{"compound": "tetragonal BiOBr", "space_group": "P4/nmm", "method": "r²SCAN+rVV10", "volume [Å³ per atom]": 20.9, "observed": "volume = 20.64 Å³/atom (diffraction)"}
{"compound": "PrFeSi3", "space_group": "#107", "method": "r2SCAN", "volume [Å³ per atom]": 16.6}
{"compound": "LaNiGa2", "space_group": "#63", "method": "r2SCAN", "volume [Å³ per atom]": 19.3}
{"compound": "thorium ditelluride", "space_group": "#189", "method": "r²SCAN+rVV10", "volume [Å³ per atom]": 31.3}
{"compound": "Ag2Pt2O3", "space_group": "#141", "method": "r2SCAN", "volume [Å³ per atom]": 14.9}
{"compound": "CsMoO2(PO4)", "space_group": "#70", "method": "r2SCAN", "volume [Å³ per atom]": 15.8, "observed": "volume = 15.39 Å³/atom (diffraction)"}
{"compound": "LiGaCO4", "space_group": "Pnma", "method": "PBEsol", "volume [Å³ per atom]": 8.3}
{"compound": "CsSrNi4As4", "space_group": "#123", "method": "PBE", "volume [Å³ per atom]": 21.1}
{"compound": "potassium fluorosilicate", "space_group": "#166", "method": "r2SCAN", "volume [Å³ per atom]": 13.8, "observed": "K2SiF6 (Fm-3m): volume = 14.99 Å³/atom (diffraction)"}
{"compound": "BaLu4Rh5", "space_group": "P4/mmm", "method": "PBE", "volume [Å³ per atom]": 20.3}
{"compound": "Pt2ZnGa", "space_group": "#123", "method": "r2SCAN", "volume [Å³ per atom]": 14.4}
{"compound": "CeTaC2", "space_group": "#59", "method": "r2SCAN", "volume [Å³ per atom]": 15.2}
{"compound": "UZrCo2", "space_group": "#225", "method": "r2SCAN", "volume [Å³ per atom]": 17.6}
{"compound": "Na2ThAs2", "space_group": "#62", "method": "r2SCAN", "volume [Å³ per atom]": 25.8}
{"compound": "gamma2′-AuCd", "method": "PBE", "volume [Å³ per atom]": 19.4, "observed": "volume = 18.27 Å³/atom (diffraction)"}
{"compound": "CaLaRh2Ge2", "space_group": "#51", "method": "r2SCAN", "volume [Å³ per atom]": 21.1}
{"compound": "BiNbO3Cl2", "space_group": "C2/m", "method": "HSE06+D3", "volume [Å³ per atom]": 18.5}
{"compound": "Ba2Ru", "space_group": "#225", "system": "NM calculation", "method": "r²SCAN+rVV10", "volume [Å³ per atom]": 33.3}
{"compound": "Ba2CaBiO6", "space_group": "R-3", "method": "r2SCAN", "volume [Å³ per atom]": 16.2}
{"compound": "YMgNi", "space_group": "#189", "method": "r2SCAN", "volume [Å³ per atom]": 20.0}
{"compound": "Sc2RhGa", "space_group": "#123", "method": "r2SCAN", "volume [Å³ per atom]": 17.7}
{"compound": "NbRh2", "space_group": "#62", "method": "PBE", "volume [Å³ per atom]": 15.3}
{"compound": "aluminum oxybromide", "space_group": "#59", "method": "r²SCAN+D4", "volume [Å³ per atom]": 16.5}
{"compound": "sodium yttrium oxide", "space_group": "#15", "method": "r2SCAN", "volume [Å³ per atom]": 13.6, "observed": "volume = 13.62 Å³/atom (diffraction)"}